Bi(CO3)(OH) [P212121, #19] by DFT-HSE06 => computed band gap 5.2 eV
Lu2CdTe4 [Fd-3m, #227] by DFT-HSE06 => computed band gap 0.7 eV
NaSr2As [R-3m] by DFT-HSE06 => computed band gap 0.0 eV
Pb2InNbO6 [Imm2] by DFT-HSE06 => computed band gap 3.9 eV
BiCd2VO6 [Cmc21, #36] by DFT-HSE06 => computed band gap 3.6 eV [measured: band gap = 2.78 eV (powder, 295 K, diffuse reflectance)]
Ca3CCl [P3m1, #156] by DFT-r2SCAN => computed band gap 0.0 eV
Cs2SrO2 [Ibam, #72] by DD-r2SCANH with spin-orbit coupling => computed band gap 4.5 eV
LuGaF6 [R-3] by DFT-HSE06 => computed band gap 9.0 eV
K2Mo4O13 [P6, #168] by DFT-HSE06 => computed band gap 3.5 eV
β-sodium azide by DD-r2SCANH => computed band gap 7.7 eV
CuGaCl4 [P-42c] by HSE06+D3 => computed band gap 3.9 eV
Li4CaSb2 [P63/mmc] by DFT-HSE06 => computed band gap 1.0 eV
NbOCl3·H2O [P21/m, #11] by DD-r2SCANH with spin-orbit coupling => computed band gap 5.7 eV
ordered BiSI0.5Br0.5 [Pmm2, #25] by HSE06+D3 => computed band gap 1.8 eV
WSI [F-43m] by DFT-HSE06 => computed band gap 1.9 eV
YAlH6 [R-3m] by r2SCAN+rVV10 => computed band gap 2.6 eV
YAlSiS [P3m1, #156] by GW (G0W0 from r2SCAN) => computed band gap 0.9 eV
LiTl2IrCl6 [P-3m1, #164] by DFT-HSE06 => computed band gap 3.2 eV
zinc phosphorus triselenide [R-3, #148] by vdW-DF3-opt2 => computed band gap 1.1 eV
InAlTe3 [Cc, #9] by DFT-HSE06 => computed band gap 1.6 eV
famatinite Cu3SbS4 by DFT-HSE06 => computed band gap 0.8 eV [measured: optical gap = 0.9 eV (roughly, at room temperature, by diffuse reflectance, on a polycrystal)]
RbBiS2 [R-3m] by DFT-HSE06 => computed band gap 2.0 eV [measured: band gap = 1.36 eV (300 K, thermal gap)]
BaIn2Te4 [Cccm, #66] by DFT-HSE06 => computed band gap 1.7 eV
Ba2Cd(BO3)2 [C2/m] by DFT-HSE06 => computed band gap 5.0 eV
Na5Li4Ta3S12 [Pmn21, #31] by DFT-r2SCAN => computed band gap 3.3 eV
BaPtSe6 [R-3, #148] by DFT-HSE06 => computed band gap 1.4 eV
ZrCu2P2 [P-3m1, #164] by DFT-r2SCAN => computed band gap 0.0 eV
Ag2SiP2 [Ibam, #72] by r2SCAN+rVV10 => computed band gap 0.0 eV
CsNbWO6 [Cc, #9] by DD-r2SCANH with spin-orbit coupling => computed band gap 5.0 eV [measured: CsNbWO6 (alloy, Fd-3m): band gap = 3.5 eV (diffuse reflectance)]
HgAl2S4 [I-4] by DFT-HSE06 => computed band gap 3.2 eV
ScZrPdN [Cmcm] by DFT-r2SCAN => computed band gap 0.0 eV
RbCuPdTe5 [P21/m, #11] by DFT-HSE06 => computed band gap 1.4 eV